First-principles data

## cubic zirconium disulphide (ZrS<sub>2</sub>) [No. 227]
PBEsol results
isotropic aggregate V<sub>P</sub>: 4.593 km s⁻¹
transverse sound velocity v<sub>t</sub> of the polycrystalline aggregate: 2.741 km s⁻¹
elastic-constant Debye temperature T<sub>D</sub>: 319.3 K

## orthorhombic copper germanium sulphide (Cu<sub>2</sub>GeS<sub>3</sub>) [No. 44], (100)-oriented surface, 7.5 Å thick layer
N12 results
valence band maximum below the vacuum level: 5.1 eV

## rhombohedral Pd<sub>2</sub>Se<sub>3</sub> [No. 167], neutral antisite palladium on the selenium sublattice, 30-atom supercell
HSE06 results
density of states within about 0.4 eV of the Fermi energy: 0.407 states/eV per atom

## trigonal NiWP [No. 157], substitutional arsenic on the phosphorus site (3-fold site), 1/9 substitution
WC results
remark: doubtful: it includes the strain energy of another functional's geometry
ΔE<sub>sub</sub>: 1.6 eV

## orthorhombic AlIn<sub>2</sub>N<sub>2</sub>As [No. 44], (100)-oriented surface, 9.2 Å thick layer
r²SCAN+SOC results
surface energy: 1.0 J m-2

## WSTe, substitutional niobium on the tungsten site (6-fold site) in a sheet, 1/12 substitution
PBEsol results
ΔE<sub>sub</sub>: -0.9 eV

## orthorhombic Ir<sub>5</sub>Sr<sub>2</sub>Ge<sub>4</sub> [No. 69]
BEEF-vdW results
density of states within about 0.4 eV of the Fermi energy: 0.358 states/eV per atom

## rock-salt NbC [Fm-3m], N substituting for C, 1 in 27
r2SCAN results
unit cell dimension a: 4.480 Å
average bond length at the dopant site (6 nearest neighbors): 2.295 Å
ΔV/V (per-atom volumes): -0.115 %

## cubic Co<sub>3</sub>Si [No. 221], (111)-oriented surface, 11.9 Å thick layer
PBEsol results
magnetic moment per atom: 0.3 Bohr magnetons per atom

## orthorhombic AlGa<sub>2</sub>PAs<sub>2</sub> [No. 44], (010)-oriented surface, 11.9 Å thick layer
HSE06 results
calculated lowest direct bandgap: 2.210 eV

## CuAg<sub>4</sub>, (001)-oriented slab, approximately 11 Å in thickness, {103}-oriented in the parent tetragonal frame, gold in place of the outermost silver
BEEF-vdW results
E<sub>vac</sub> − E<sub>F</sub>: 5.0 eV

## hexagonal SnCa<sub>3</sub> [No. 176], neutral calcium self-interstitial, 24-atom supercell
PBEsol results
density of states within about 0.4 eV of the Fermi energy: 0.637 states/eV per atom

## Cu3Sn [Pm-3m]
r²SCAN+SOC results
cell volume per atom: 14 A^3/atom
measured: Cu3Sn (Cmcm): volume 14.29 Å³/atom (293 K, diffraction)

## monoclinic Co<sub>2</sub>FeZr [No. 12], neutral zirconium vacancy (20-fold site), 36 atoms per supercell, pure elements as reference
r2SCAN results
ΔE<sub>f</sub>: 3.3 eV

## cubic Mg<sub>6</sub>Si<sub>2</sub>N [No. 225], (111)-oriented surface, 19.5 Å thick layer
HSE06 results
density of states within about 0.2 eV of the Fermi energy: 0.261 states/eV per atom

## orthorhombic Rb₂KV₃Cl₁₈ [Imm2, No. 44]
SevenNet-0 (machine-learned potential) results
transverse sound velocity v<sub>t</sub> of the polycrystalline aggregate: 1.051 km s⁻¹
elastic-constant Debye temperature T<sub>D</sub>: 111.6 K

## Cu4SnSiS6 [Cm]
PBEsol results
bulk modulus K: 83 GPa

## hexagonal ordered LiBaP<sub>0.5</sub>Sb<sub>0.5</sub> [No. 187], (11-20)-oriented surface, 9.4 Å thick layer
HSE06 results
surface energy: 0.6 J m-2

## orthorhombic NbCuK<sub>2</sub>S<sub>4</sub> [No. 70], (100)-oriented surface, 6.9 Å thick layer
r2SCAN results
average distance from each atom to its closest neighbor: 2.462 Å
z<sub>max</sub> − z<sub>min</sub> of the slab's atomic positions: 5.940 Å
minimum interatomic distance: 2.141 Å

## Ti2GaN, (11-20) film, about 9 Å thick (on the ordered crystal's own axes), with Fe for the outermost Ti
r2SCAN results
remark: doubtful
E<sub>vac</sub> − E<sub>F</sub>: 4.3 eV

## monoclinic Ga<sub>6</sub>P<sub>4</sub>AsSb [No. 6], substitutional tellurium on the arsenic site, 1/4 substitution
r2SCAN results
remark: doubtful
ΔE<sub>sub</sub>: 1.3 eV

## tetragonal BiTi<sub>2</sub>Hf<sub>2</sub>Sb [No. 107], (100)-oriented surface, 7.9 Å thick layer
SevenNet-0 (machine-learned potential) results
surface energy: 1.3 J m-2

## Ta3NbMoS10 [Cm], P substituting for S (site 7 of 10), 1 in 30
r²SCAN+D3(BJ) results
remark: doubtful: the average over energy may be far from the value at the Fermi level itself, and can even change the other way
density of states within about 0.4 eV of the Fermi energy: 0.519 states/eV per atom

## Cs2KMoF6 [Fm-3m], Ra substituting for Cs, 1 in 6
HSE06 results
remark: doubtful: the cell's symmetry or starting geometry may have kept it from a lower structure
ΔE<sub>sub</sub>: 1.3 eV